DFT results

| formula | symmetry | system | measured | theory | remark | result |
|---|---|---|---|---|---|---|
| orthorhombic ordered Sn0.75Ge0.25Se | Imma | - | - | MACE-MPA-0 (machine-learned potential) | doubtful: the cells may differ in a second way, such as a distortion that only some of them made, so their differences needn't come from the stated change | energy relative to the P4/mmm order -2.585 meV/atom |
| trigonal LaYAl2O6 | P-3m1 | - | - | PBEsol | - | electron effective mass 0.40 m_e |
| hexagonal TaSi2 | P6/mmm | - | - | LDA | doubtful | density of states within about 0.2 eV of the Fermi level 0.403 states/eV per atom; mean Fermi velocity 8.979 10⁵ m/s |
| monoclinic CaLa2ZrO6 | P21/c | - | - | PBEsol | doubtful | hole mass (harmonic mean over directions) 2.235 m_e |
| Si2N2O | Cmc21 | - | volume 11.76 Å³/atom (diffraction) | PET-MAD-S 1.6 (machine-learned potential) | - | volume 11.9 Å³/atom |
| NiAs-type PtSb | - | -1% biaxial strain in the (11-20) plane | - | PBE | - | strain normal to the (11-20) plane 1.175 % |
| Ge2P2Te | - | sheet, +2.4% biaxial strain in its plane | - | MACE-MPA-0 (machine-learned potential) | - | lowest optical phonon at the zone centre (negative if imaginary) 14.92 cm⁻¹ |
| cubic ThPt3 | Pm-3m | - | - | r²SCAN | - | volume 18.7 Å³/atom |
| cubic Ti3Hg | Pm-3m | - | - | LDA | doubtful | mean Fermi velocity 2.532 10⁵ m/s |
| trigonal GaAl2P3 | P3m1 | - | - | LDA | - | lowest optical phonon at the zone centre (negative if imaginary) 80.98 cm⁻¹ |
| SnO2 | - | two-dimensional crystal | - | PBEsol | - | lattice constant a 3.186 Å; mean distance to the nearest neighbour 2.096 Å; height between the outermost atoms 2.007 Å; shortest distance from Sn to its first shell of neighbours 2.096 Å; longest distance from Sn to its first shell of neighbours 2.096 Å |
| tetragonal Sn2O | I41/amd | on the lattice of Sn2N | - | PBE+D3(BJ) | - | density of states within about 0.2 eV of the Fermi level 0.260 states/eV per atom |
| Cd2AsCl | P-6m2 | - | - | LDA | - | density of states within about 0.2 eV of the Fermi level 0.310 states/eV per atom; mean Fermi velocity 4.429 10⁵ m/s |
| Sn2ZrTiO6 | Pmm2 | - | - | PBEsol | doubtful | electron effective mass 0.32 m_e |
| rhombohedral ordered Hg0.5Zn0.5S | R3m | - | - | MACE-MPA-0 (machine-learned potential) | - | bulk modulus 57 GPa |
| tetragonal Ti2CoCu | P4/mmm | +2% biaxial strain in the (100) plane, other dimensions held | - | EAM (force field) | - | energy relative to the unstrained cell 8.373 meV/atom; mean in-plane stress, positive in tension 4.437 GPa |
| hexagonal Sc2BN3 | P63mc | - | - | PET-OMAD-S (machine-learned potential) | - | volume 11.6 Å³/atom |
| orthorhombic Ba2SnTiO6 | Amm2 | +0.5% uniaxial strain along [001] | - | r²SCAN | - | theoretical band gap 2.83 eV |
| cubic In4AsN3 | P-43m | +2.25% uniaxial strain along [111] | - | PET-MAD-S 1.6 (machine-learned potential) | - | lowest optical phonon at the zone centre (negative if imaginary) 90.11 cm⁻¹ |
| trigonal ordered Cd0.5Zn0.5Te | P3m1 | +1% biaxial strain in the (0001) plane | - | r²SCAN | - | electron effective mass 0.11 m_e |
| tetragonal Co3Pt2Pd2 | I4/mmm | on the lattice of Co3Pt2Ni2 | - | PBE | - | magnetic moment 0.89 μB/atom |
| trigonal TaWS4 | P-3m1 | +2.4% biaxial strain in the (0001) plane, other dimensions held | - | PBE+D3(BJ) | - | energy relative to the unstrained cell 17.44 meV/atom; mean in-plane stress, positive in tension 6.259 GPa |
| rhombohedral Cd2Sn2SSe3 | R3m | - | - | PET-MAD-S 1.6 (machine-learned potential) | - | bulk modulus 59 GPa |
| trigonal Mg3MnZn2O6 | P3m1 | - | - | HSE03 | not the ground state | magnetic moment 0.42 μB/atom |